DFT results

r²SCAN gives Ba$_{3}$Sn$_{2}$ (space group P4$_{3}$2$_{1}$2, No. 96) a volume of 40.1 Å³/atom.

PBEsol predicts that ZnS (space group P6$_{3}$mc, No. 186) (+0.75% strain applied along the [0001] axis) has a lattice constant a of 3.782 Å, a lattice constant c of 49.89 Å, a density of 4.189 g/cm³, a mean distance to the nearest neighbour of 2.322 Å, a shortest distance from Zn to its first shell of neighbours of 2.322 Å and a longest distance from Zn to its first shell of neighbours of 2.332 Å. When unstrained ZnS (16-layer polytype, P63mc) is measured, a = 3.82, c = 50.08 Å (diffraction). When unstrained ZnS (phase not stated) is measured, the density is 4.1 g/cm³.

PBEsol gives HfTi3S8 (space group P4/mmm) (at 5 GPa) (remark: doubtful) a density of states within about 0.4 eV of the Fermi level of 0.665 states/eV per atom and a spin polarisation near the Fermi level of 32.14 %.

AM05 predicts that LaYAl2O6 (space group R32) has a mean electron mass of 1.28 m_e.

PBE gives PbSrTi$_{2}$O$_{6}$ (space group P4/mmm, No. 123) a lattice constant a of 3.951 Å, a lattice constant c of 7.909 Å, a density of 6.543 g/cm³ and a mean distance to the nearest neighbour of 2.134 Å.

PET-OMat-S (machine-learned potential) predicts that CuAu-ordered Ga$_{0.5}$Al$_{0.5}$N (biaxial ε$_{∥}$ = -1.5%, (110) plane) has an energy relative to the unstrained cell of 4.452 meV/atom and a mean in-plane stress, positive in tension of -4.351 GPa.

PBEsol predicts that rhombohedral LaAlO$_{3}$ (space group R$\bar{3}$c, No. 167) (+2.25% strain applied along the [11$\bar{2}$0] axis) has a mean transverse strain of -0.531 %.

RPBE predicts that Ag$_{5}$Ge$_{2}$ (space group R$\bar{3}$m, No. 166) (+1% biaxial strain in (10$\bar{1}$0), no Poisson relaxation) has a density of states within about 0.2 eV of the Fermi level of 0.315 states/eV per atom.

LDA gives Ni$_{3}$Ag$_{3}$Sn$_{2}$ (space group Pmm2, No. 25) a volume of 14.8 Å³/atom.

PBEsol predicts that PtCuNi (space group F$\bar{4}$3m, No. 216) has a net moment of 0.31 μB/atom.

Stillinger-Weber (force field) predicts that ordered Cd$_{0.25}$Zn$_{0.75}$S (space group P3m1, No. 156) has a lowest optical phonon at the zone centre (negative if imaginary) of 58.21 cm⁻¹.

PBEsol predicts that NbTiN$_{2}$ (space group R3m, No. 160) has a resistivity times mean free path, ρλ (along c) of 11.34 10⁻¹⁶ Ω m².

LDA predicts that SiSSe (space group P3m1) has a hole mass (harmonic mean over directions) of 0.554 m_e.

HSE06@PBE gives MgSnSeTe (space group Ima2, No. 46) a calculated band gap of 0.63 eV.

RPBE gives TiIr$_{3}$O$_{8}$ (space group Cmmm, No. 65) (+2% strain applied along the [001] axis) a density of states within about 0.4 eV of the Fermi level of 0.415 states/eV per atom.

PBE predicts that Li2PtC2 (space group P-3m1) has a volume of 13.6 Å³/atom.

r2SCAN+D3(BJ) gives InBP2 (space group R3m) a calculated smallest direct gap of 0.471 eV.

PBE predicts that zinc-blende AlP (space group F-43m) (-3% biaxial strain in the (110) plane, other dimensions held) has a mean distance to the nearest neighbour of 2.329 Å, a shortest distance from Al to its first shell of neighbours of 2.329 Å and a longest distance from Al to its first shell of neighbours of 2.344 Å.

PW91 gives Pt$_{2}$Ni$_{2}$GeSi$_{3}$ (space group Pm, No. 6) (remark: doubtful: it includes the strain energy of another functional's geometry) an energy of formation of -0.50 eV/atom.

PBEsol predicts that Ba$_{2}$FeTaO$_{6}$ (space group Fm$\bar{3}$m, No. 225) (remark: doubtful: the gap is so narrow that the bands may be crossed or inverted) has a calculated band gap of 0.08 eV.

r²SCAN gives fcc Au a volume of 17.6 Å³/atom. Experiment gives it a volume of 16.88 Å³/atom (293 K, diffraction).

r²SCAN gives KLi$_{2}$MnO$_{3}$ (space group Cmcm, No. 63) a largest spin moment on one atom of 3.540 μB.

PBE+D3(BJ) predicts that a two-dimensional (2D) nanosheet of Ga$_{4}$N$_{3}$Cl$_{3}$ (uniaxially strained by +2% along a shortest lattice vector) (remark: doubtful) has an electron affinity of 4.29 eV.

PBE predicts that Pt$_{6}$InAs (space group P4/mmm, No. 123) has a calculated band gap of 0.00 eV.